Simulation summary

compound	space group	system	method	remark	result	measured
CuO2Sn	No. 99	uniaxial strain ∥ [100]: -3%	r2SCAN+D3(BJ)	-	density of states within about 0.2 eV of the Fermi energy 0.347 states/eV per atom; average electron speed at the Fermi level 3.938 10⁵ m/s	-
Hf2MoSi4Ta	No. 25	-	SevenNet-l3i5 (machine-learned potential)	doubtful: it relaxed to a cell whose proportions differ from the given one's by over 8%	atomic volume 17 A^3/atom	-
hexagonal La2O3	P-3m1	+1.6% biaxial strain in the (0001) plane	TPSS	-	effective mass of electrons 1.29 m_e	-
CGe2OS	No. 9	-	GGA-PBE	-	E_f -0.2 eV atom⁻¹	-
HfN3Zr2	No. 164	-	SevenNet-l3i5 (machine-learned potential)	without LO-TO splitting	highest Γ-point phonon frequency 487 cm⁻¹	-
barium hafnium sulfide (BaHfS3)	No. 194	-	GGA-PBE	-	atomic volume 26 A^3/atom	-
MoO9W2	No. 65	-	PET-MAD-S 1.6 (machine-learned potential)	-	bulk modulus B 167 GPa	-
antifluorite magnesium germanide	-	at the lattice parameters of Mg2Si	DFT-LDA	doubtful: the gap is so narrow that the bands may be crossed or inverted	theoretical energy band gap 0.1 eV	unstrained Mg2Ge (Fm-3m): band gap 0.55 eV (polycrystal, thermal gap, extrapolated to 0 K)
cubic BZO	No. 221	relaxed from orthorhombic Amm2	GGA-PBE	doubtful: it includes the strain energy of another functional's geometry	E_f -3.3 eV atom⁻¹	formation enthalpy -1769 kJ/mol, or -3.6669 eV/atom (cubic, 298 K)
Cu2S2Se2W	No. 3	uniaxial strain ∥ [010]: +3%	rev-vdW-DF2	doubtful	uniaxial stress (tension positive) 2.700 GPa	-
Ge3N8PbSi2	No. 6	-	PBE0@PBE	-	theoretical E_g^dir 3.161 eV	-
CdZnO2	Pmc21	-	GGA-PBEsol	doubtful: it includes the strain energy of another functional's geometry	E_f -1.2 eV atom⁻¹	-
ordered Ta0.5Nb0.5P	No. 44	-	SevenNet-0 (machine-learned potential)	-	Hill shear modulus 70.83 GPa; E_Hill 189.3 GPa; VRH Poisson's ratio 0.337; longitudinal wave velocity of the polycrystalline aggregate 5.758 km s⁻¹; transverse acoustic velocity v_T in polycrystalline form 2.858 km s⁻¹; Debye temperature derived from elastic moduli 378.4 K	-
Ge2MgO5Pb	No. 156	pressure: 2 GPa	rVV10	-	lattice constant a 3.358 angstrom; length of lattice vector c 13.24 angstrom; mass density 5.868 g cm⁻³; average nearest-neighbor distance 2.119 angstrom; shortest Mg–neighbor distance in the first coordination shell 1.939 angstrom; first-shell Mg bond distance (max.) 1.939 angstrom	-
HI2Rb3	No. 123	-	PBE+D3	-	atomic volume 49 A^3/atom	-
B2 nickel monoaluminide	No. 221	-	PET-OMAD-S (machine-learned potential)	-	bulk modulus B 156 GPa	bulk modulus 158 GPa
SiO2	C2/c	+1.6% uniaxial strain along [001], other dimensions held	HSE06@PBE	-	theoretical energy band gap 7.4 eV	unstrained SiO2 (α-quartz, P3121): band gap 8.9 eV
ordered PbGeSe1.5Te1.5	No. 8	uniaxial strain ∥ [010]: +4.5%	PET-OMat-S (machine-learned potential)	-	elastic strain energy 3.714 meV atom⁻¹; uniaxial stress (tension positive) 0.935 GPa	-
Cu2LiP2	No. 139	uniaxial strain ∥ [001]: -1.2%	PET-OMat-S (machine-learned potential)	-	elastic strain energy 1.150 meV atom⁻¹; uniaxial stress (tension positive) -2.100 GPa	-
NbRh2	No. 181	pressure: 4.5 GPa	optB88-vdW	-	density of states within about 0.2 eV of the Fermi energy 0.905 states/eV per atom	-
AlIn2O6Y	No. 146	uniaxial strain ∥ [0001]: +1.6%	AM05	-	effective mass of electrons 0.31 m_e	-
Ge4SSe7	C2	+1.5% biaxial strain in the (010) plane, other dimensions held	HSE06@PBE	-	theoretical E_g^dir 2.737 eV	-
Al3AsP2	No. 156	-	revPBE	-	theoretical E_g^dir 2.474 eV	-
CaS3V	No. 99	spin-paired calculation	GGA-PBEsol	doubtful: it includes the strain energy of another functional's geometry	energy relative to the ferromagnetically initialized configuration 114.5 meV per V atom	-
GeO8Ta2Zr	No. 115	-	MACE-MPA-0 (machine-learned potential)	-	atomic volume 11 A^3/atom	-
trilithium phosphate (Li3PO4)	No. 62	-	GGA-PBE	doubtful	orientationally averaged effective hole mass (harmonic average) 4.059 m_e	-
zirconium(IV) sulfide (ZrS2)	No. 205	-	AM05	doubtful: it includes the strain energy of another functional's geometry	energy difference ΔE with respect to the P42/nmc phase 76.02 meV atom⁻¹	-
ferrous sulfide (FeS)	-	nanosheet, uniaxially strained in-plane by +1.5%, normal to a shortest lattice vector	GGA-PBEsol	-	E_vac − E_F 4.9 eV	-
O12TeW3	No. 25	-	GGA-PBEsol	-	theoretical energy band gap 1.4 eV	-
HInO2	Pmn21	-3.6% biaxial strain in the (001) plane	GGA-PBE	-	effective mass of electrons 0.24 m_e	-
BAlSb2	P3m1	-	GGA-PBEsol	-	density of states within about 0.2 eV of the Fermi energy 0.110 states/eV per atom	-
InNO4	No. 154	uniaxial strain ∥ [11-20]: -2%	HSE06@PBE	-	theoretical E_g^dir 3.802 eV	-